ordered W₀.₅Mo₀.₅Se₂ (space group P6̄m2); GW (G0W0@PBE) (remark: doubtful); computed band gap 1.13 eV; vs experiment: W0.5Mo0.5Se2 (monolayer, P63/mmc): optical gap 1.65 eV (monolayer, 12 K, photoluminescence)
Mg₂Cu₄SnSi (space group P6̄m2), 1 + 1 superlattice; SCAN; density of states within about 0.4 eV of the Fermi level 0.218 states/eV per atom
zinc-blende GaSb (space group F-43m); DFT (PBE); shear modulus (Hill average) 28.65 GPa; Young's modulus (Hill average) 70.84 GPa; elastic constant C11 71.93 GPa; elastic constant C12 31.15 GPa; elastic constant C44 35.99 GPa; Poisson's ratio (Hill average) 0.236; vs experiment: shear modulus 34 GPa (polycrystal, 298 K), Young's modulus 85 GPa (polycrystal, 298 K), C11 88.3 GPa (zincblende, 300 K), C12 40.33 GPa (298 K, ultrasonic wave velocities), C44 43.2 GPa (ZnS type, single crystal, adiabatic), Poisson's ratio 0.248 (isotropic average of measured elastic constants)
B2S2Te, sheet; revPBE+D3(BJ); work function 3.56 eV
MgCl2, sheet, two layers, parallel, Cl over Mg; PBE+D3(BJ); binding energy of the two layers 0.185 J/m²
Sn2Ge2SSe3 (space group Pm), 2 + 2 superlattice; rev-vdW-DF2; mean electron mass 0.41 m_e
Ba₂ZrTiO₆ (space group P4/mmm), 1 + 1 superlattice; DFT (PBE) (remark: doubtful); mean electron mass 0.70 m_e
ordered AlAs₀.₅P₀.₅ (space group Pmmn), 4 + 4 superlattice; SCAN; density of states within about 0.4 eV of the Fermi level 0.268 states/eV per atom
CsRbSn₂Br₆ (space group P4/mmm), 1 + 1 superlattice; DFT (r2SCAN); hole mass (harmonic mean over directions) 0.072 m_e
CoAg (space group P-6m2); DFT (PBEsol); volume 13.9 Å³/atom
WSe₂, 2D form, two layers, turned 180°, Se over W; DFT (LDA); computed smallest direct gap 1.686 eV
SnSiGe (space group Pmma), 1 + 1 superlattice; DFT (r2SCAN); computed band gap 0.00 eV
CoBr₂, 2D form, two layers, parallel, Br over a deeper Br; HSEsol (remark: doubtful: the run may have ended in a false, metastable or unconverged electronic or spin state); ionization energy 7.29 eV
Ti₂CoCu (space group P4/nmm); DFT (PBE); density of states within about 0.4 eV of the Fermi level 0.937 states/eV per atom; spin polarisation near the Fermi level -24.03 %; largest spin moment on one atom 1.287 μB
Ga₃AlP₂SbAs (space group Pm), 2 + 2 superlattice; DFT (r2SCAN); mean electron mass 0.15 m_e
ordered Zr₀.₅Ti₀.₅Se₂ (space group P3̄m1), 2 + 2 superlattice; DFT (LDA); volume 22.0 Å³/atom; vs experiment: Zr0.5Ti0.5Se2 (P2/m): volume 23.13 Å³/atom (diffraction)
Sb₂SeTe₂, 2D form, two layers, turned 180°, Te over Sb; DFT (LDA) (remark: doubtful); electron affinity 4.95 eV
SiC (space group P-6m2); rev-vdW-DF2; volume 13.8 Å³/atom; vs experiment: SiC (24-layer polytype, R3m): volume 10.37 Å³/atom (diffraction)
Ti2Ni2SiGe (space group R3m), 1 + 1 superlattice; PET-OMat-S (machine-learned potential); bulk modulus 150 GPa
TaSeS (space group R3m), 2 + 2 superlattice; PBE+D3(BJ); volume 19.8 Å³/atom
Bi₂Te₃, 2D form, two layers, parallel, Te over Bi; r²SCAN+D3(BJ); ionization energy 5.18 eV
Zn₂Cd₂S₂TeSe (space group Fmm2), 1 + 1 superlattice; PET-OMAD-S (machine-learned potential); shear modulus (Hill average) 20.78 GPa; Young's modulus (Hill average) 55.63 GPa; highest zone-centre vibration of the computed cell 286.0 cm⁻¹; Poisson's ratio (Hill average) 0.338; longitudinal speed of sound in a polycrystal 4.024 km/s; transverse speed of sound in a polycrystal 1.989 km/s
Mn₂Cu₂Cd₂AlIn (space group P4mm), 1 + 1 superlattice; DFT (PBEsol); density 8.215 g/cm³; mean distance to the nearest neighbour 2.691 Å; lattice constant a 2.912 Å; lattice constant c 14.39 Å; mean distance from Al to its 12 nearest neighbours 2.674 Å; mean distance from In to its 12 nearest neighbours 2.830 Å
ordered Cd₀.₅Hg₀.₅S (space group P3m1), 4 + 4 superlattice; DFT (PBE); density 5.916 g/cm³; mean distance to the nearest neighbour 2.578 Å; lattice constant a 4.218 Å; lattice constant c 27.48 Å; mean distance from Cd to its 4 nearest neighbours 2.572 Å; mean distance from Hg to its 4 nearest neighbours 2.590 Å